DFT results

rhombohedral As2S2Se (R3m), (0001) in-plane biaxial strain of -1% / rev-vdW-DF2 / cell volume per atom 21.0 Å³/atom
antifluorite rubidium monoxide / DFT-PBEsol / cell volume per atom 25.1 Å³/atom; vs measured: volume = 25.52 Å³/atom (diffraction)
tetragonal SmNiRuGe2 (I-4m2) / PET-OMat-S (machine-learned potential) / cell volume per atom 17.4 Å³/atom
MnGaAl3 (Imma) / DFT-PBEsol / cell volume per atom 15.2 Å³/atom